Simulation summary

[r²SCAN+rVV10] TlAlTe2 (I-42d): ρ = 6.00 g/cm^3, ΔE vs. competing phases = 84 meV per atom, cohesive energy = 3.24 eV atom⁻¹
[r2SCAN] Rb2O3(ClO4) (Imm2) (remark: the magnetic order is undecided): total magnetic moment per atom = 0.1 μ_B/atom
[r²SCAN+U] Ba2V3HP6O22 (P-1): mean atomic volume = 13 Å³/atom
[HSE06+D3] MnSc2CrN4 (C2): calculated minimum direct band gap = 0.64 eV, ρ = 5.29 g/cm^3
[r2SCAN] 6R-calcium digermanide (R-3m): enthalpy of formation = -0.6 eV atom⁻¹
[r2SCAN] Ca2BN2(N3) (R-3m) (remark: without LO-TO splitting): highest Γ-point phonon frequency = 2203 cm-1
[PBE] TiPd2 (P6_422): enthalpy of formation = -0.6 eV atom⁻¹
[r²SCAN+U] Ag3CoF6 (C2/m): enthalpy of formation = -1.5 eV atom⁻¹
[r2SCAN] Fe3RhO6 (Pna2_1): mean atomic volume = 11 Å³/atom
[r²SCAN+D4] Ta2Nb3Te10 (P-3m1): maximum local magnetic moment = 0.41 Bohr magnetons, saturation magnetisation μ_0M_s = 0.02 T, abs(P(E_F)) = 17 %, min(E_non-FM) − E_FM = 1.9 meV per magnetic atom
[r2SCAN] Pb3(AsO4)2 (lead orthoarsenate) (R-3m): total magnetic moment per atom = 0.0 μ_B/atom
[HSE06] NaNO2 (Imm2): calculated bandgap = 4.4 eV; vs experimental value: optical gap 3.22 eV (77 K, optical absorption onset)